Calculated properties

DFT-r2SCAN predicts that a (023)-oriented surface of pseudobrookite-type trititanium pentaoxide has a CO adsorption energy using the regularized-restored SCAN (r²SCAN) functional of -0.777 eV.

DFT-r2SCAN predicts that NaGaTe2 (301) (No. 140) has a surface energy of 0.25 J m⁻².

DFT-HSE06 predicts that orthorhombic Nb$_{2}$CaO$_{4}$ (Pbcm) has an average volume per atom of 12.5 Å3/atom. As measured, it has a volume of 12.55 Å³/atom (diffraction).

r2SCAN+rVV10 predicts that monoclinic InSbSe (Pm) has a ΔH$_{f}$ of -0.41 eV atom⁻¹.

r2SCANh gives trigonal GaSc$_{18}$Y$_{8}$N$_{27}$ (P3m1) a crystallographic density D$_{x}$ of 4.93 g/cc and a ΔE vs. competing phases of 83 meV/atom.

DFT-r2SCAN predicts that orthorhombic Sn$_{5}$Sr$_{3}$Li$_{2}$ (Cmcm) has a net magnetization of 0.00 μB/atom.

DFT-r2SCAN gives orthorhombic Zr$_{3}$N$_{2}$ (Immm) an elastic shear modulus of 113 GPa and an E of 284 GPa.

RPA, on RPBE's structures predicts that a (0001)-oriented surface of trigonal Rh$_{3}$Ru$_{4}$ (P$\bar{3}$m1) (sites: 1) has a hydrogen adsorption energy in the random phase approximation of -0.53 eV.